wurtzite CdS (space group P63mc) by GGA-PBE => crystallographic density Dx 4.584 g/cm3, average nearest-neighbour interatomic distance 2.570 Å, a-axis lattice constant 4.204 Å, c-axis lattice parameter 6.840 Å, mean distance d_avg of the 4 nearest atoms from the S site 2.571 Å; vs lab value: density = 4.82 g/cm³ (300 K), a = 4.135, c = 6.749 Å (wurtzite, 298 K)
niobium (Nb) by GGA-PBEsol => crystallographic density Dx 8.852 g/cm3, average nearest-neighbour interatomic distance 2.829 Å, a-axis lattice constant 3.267 Å, mean distance d_avg of the 8 nearest atoms from the Nb site 2.829 Å; vs lab value: density = 8.55 g/cm³ (298 K), a = 3.3 Å (body-centred cubic, 300 K, X-ray diffraction)